{"compound": "Mg2La2Pt3 intermetallic", "space_group": "R-3m", "method": "PBEsol", "volume per atom [A^3/atom]": 22.3}
{"compound": "chalcopyrite AgAlS2", "space_group": "I-42d", "system": "-1% equibiaxial strain in (100)", "method": "B1WC", "computed min. direct gap [eV]": 3.057, "expt.": "unstrained AgAlS2 (I-42d): band gap = 3.13 eV (single crystal, room-temperature gap)"}
{"compound": "Ti2GeN", "space_group": "P63/mmc", "system": "applied [0001]–[1-100] shear of +2.25%", "method": "PBEsol", "DOS within ~0.2 eV of E_F [states/eV per atom]": 0.517, "strain energy E_s [meV/atom]": 2.576, "τ [GPa]": 2.992}
{"compound": "C7H6N4Se", "space_group": "P-1", "method": "r²SCAN+D3(BJ)", "remark": "doubtful", "orientationally averaged effective hole mass (harmonic average) [m₀]": 2.394}
{"compound": "YInCl6 (yttrium indium chloride)", "space_group": "C2/m", "method": "PBEsol0", "median photon energy of the optical transitions [eV]": 10.84}
{"compound": "Y2PdZn", "space_group": "P4/mmm", "method": "r²SCAN+rVV10", "DOS within ~0.2 eV of E_F [states/eV per atom]": 0.577, "Fermi velocity averaged over the Fermi surface [10⁵ m/s]": 4.953}
{"compound": "Zr2IrSi2", "space_group": "Immm", "method": "PET-OMat-S (machine-learned potential)", "Voigt–Reuss–Hill shear modulus [GPa]": 103.1, "Young's modulus E in the Hill approximation [GPa]": 258.1, "ν_VRH": 0.252, "longitudinal wave speed c_L in a polycrystal [km/s]": 6.055, "polycrystalline transverse sound velocity [km/s]": 3.487, "θ_D^el [K]": 449.4}
{"compound": "InMgSb (indium magnesium antimonide)", "space_group": "R3m", "method": "PBEsol", "volume per atom [A^3/atom]": 26.9}